Formula & Symmetry & Method & Volume [Å³/atom] & experiment \\
\hline
BaAuSn$_3$ & I4mm & MACE-MPA-0 (machine-learned potential) & 30 & volume 27.75 Å³/atom (293 K, diffraction) \\
TaMoNiAl & F-43m & TPSS & 15 & - \\